{"compound": "cuprite cuprous oxide", "system": "(001) biaxial strain, ε = -1%", "method": "GGA-PBEsol", "calculated electronic band gap [eV]": 0.53, "expt.": "unstrained Cu2O (Pn-3m): band gap = 2.1 eV (298 K)"}
{"compound": "BaCd", "space_group": "Pm-3m", "method": "BLYP", "calculated electronic band gap [eV]": 0.00}
{"compound": "layered LiRhO2", "space_group": "R-3m", "system": "-3% biaxial strain in the (0001) plane, other dimensions held", "method": "HSE06@PBE", "calculated electronic band gap [eV]": 3.40}
{"compound": "CaZn2Sb2", "space_group": "P-3m1", "system": "(0001) biaxial strain, ε = -1%", "method": "r²SCAN", "calculated electronic band gap [eV]": 0.28, "expt.": "unstrained CaZn2Sb2 (P-3m1): band gap = 0.26 eV (polycrystal, thermal gap from the Seebeck maximum)"}
{"compound": "TiWRuIr", "space_group": "P4mm", "system": "lattice fixed to that of TiWRuCu", "method": "GGA-PBEsol", "calculated electronic band gap [eV]": 0.00}
{"compound": "ordered Cd0.5Hg0.5S", "space_group": "P3m1", "system": "under an applied pressure of 2 GPa", "method": "PBE0", "calculated electronic band gap [eV]": 2.00}
{"compound": "MgAgAs-type TiPtGe", "method": "PBEsol0", "calculated electronic band gap [eV]": 2.46}
{"compound": "ZnSiN2", "space_group": "R3m", "system": "+4.5% biaxial strain in the (11-20) plane, other dimensions held", "method": "GLLB-SC", "calculated electronic band gap [eV]": 1.27}
{"compound": "K2NiF4-type barium orthostannate", "system": "+1.6% strain along [001], no Poisson relaxation", "method": "HSE06@PBE", "calculated electronic band gap [eV]": 4.28}
{"compound": "Ba2N (dibarium nitride)", "space_group": "R-3m", "method": "PBEsol+D3(BJ)", "calculated electronic band gap [eV]": 0.00, "expt.": "band gap = 0 eV (metallic, no gap)"}
{"compound": "ScInSi2O7", "space_group": "C2", "method": "GGA-PBEsol", "calculated electronic band gap [eV]": 3.59}
{"compound": "hexagonal diamond Si", "space_group": "P63/mmc", "system": "at 8 GPa", "method": "GW (G₀W₀@PBE)", "calculated electronic band gap [eV]": 0.73, "expt.": "Si (4-layer polytype, P63/mmc) at ambient pressure: band gap = 1.2 eV (optical transmission)"}
{"compound": "ordered Sb0.5PAs0.5Al", "space_group": "P3m1", "method": "HSE", "calculated electronic band gap [eV]": 0.00}
{"compound": "rock-salt BaS", "space_group": "Fm-3m", "system": "at 1 GPa", "method": "r²SCAN", "calculated electronic band gap [eV]": 2.49, "expt.": "BaS (NaCl type, Fm-3m) at ambient pressure: band gap = 3.81 eV (single crystal, 2 K, indirect, X conduction band to Γ valence band)"}
{"compound": "Li2CaGeO4 (lithium calcium germanate)", "space_group": "I-42m", "method": "GW (G₀W₀@PBE)", "calculated electronic band gap [eV]": 6.71}
{"compound": "CdTe (cadmium telluride)", "system": "(001) biaxial strain, ε = +1%", "method": "GW (G₀W₀@PBE)", "calculated electronic band gap [eV]": 1.35, "expt.": "unstrained CdTe (cubic, F-43m): band gap = 1.44 eV (direct)"}
{"compound": "NiSi3P4", "space_group": "I-42m", "method": "GGA-PBE", "calculated electronic band gap [eV]": 0.32}
{"compound": "sphalerite (zinc sulfide)", "system": "-0.5% [111] uniaxial strain", "method": "GW (G₀W₀@PBE)", "calculated electronic band gap [eV]": 3.35, "expt.": "unstrained ZnS (sphalerite, F-43m): band gap = 3.6 eV (at Γ)"}
{"compound": "graphite (carbon)", "space_group": "P63/mmc", "system": "(0001) biaxial strain, ε = +1.2%", "method": "GFN1-xTB (tight binding)", "calculated electronic band gap [eV]": 0.00, "expt.": "unstrained C (graphite, P63/mmc): band gap = 0.0 eV (0 K)"}
{"compound": "Ti (titanium)", "space_group": "P6/mmm", "system": "+0.5% [1-100] uniaxial strain", "method": "r²SCAN", "calculated electronic band gap [eV]": 0.00, "expt.": "unstrained Ti (P63/mmc): band gap = 0 eV (a metal, no gap)"}
{"compound": "BeSnS2", "space_group": "P-4m2", "method": "GGA-PBEsol", "calculated electronic band gap [eV]": 0.00}
{"compound": "InAl2PAs2", "space_group": "I-4m2", "method": "GW (G₀W₀@PBE)", "calculated electronic band gap [eV]": 1.93}
{"compound": "ordered AlSb0.25P0.75", "space_group": "P-43m", "method": "HSE", "calculated electronic band gap [eV]": 1.18}
{"compound": "cubic aluminum phosphide", "system": "(001) biaxial strain, ε = +0.5%", "method": "GW (G₀W₀@PBE)", "calculated electronic band gap [eV]": 2.25, "expt.": "unstrained AlP (F-43m): band gap = 2.42 eV (298 K)"}
{"compound": "Al3BN2P2", "space_group": "P-4m2", "method": "TPSS", "calculated electronic band gap [eV]": 0.41}
{"compound": "GaAs (gallium arsenide)", "method": "DFT-LDA", "calculated electronic band gap [eV]": 0.45, "expt.": "band gap = 1.42 eV (zincblende, 300 K, spectroscopic ellipsometry)"}
{"compound": "antifluorite sodium selenide", "space_group": "Fm-3m", "system": "-1.5% [001] uniaxial strain", "method": "GW (G₀W₀@PBE)", "calculated electronic band gap [eV]": 3.64}
{"compound": "rock-salt lithium hydride", "method": "GGA-PBEsol", "calculated electronic band gap [eV]": 2.72}
{"compound": "HfSiC2", "space_group": "R3m", "system": "(0001) biaxial strain, ε = -0.5%", "method": "GLLB-SC", "calculated electronic band gap [eV]": 2.34}
{"compound": "Mg3ZnO4", "space_group": "P4/mmm", "system": "-1.6% biaxial strain in the (001) plane", "method": "HSE", "calculated electronic band gap [eV]": 4.47}
{"compound": "Al3P2As", "space_group": "P3m1", "method": "GGA-PBE", "calculated electronic band gap [eV]": 1.39}
{"compound": "NaBiSe2", "space_group": "R-3m", "method": "rSCAN", "calculated electronic band gap [eV]": 1.45}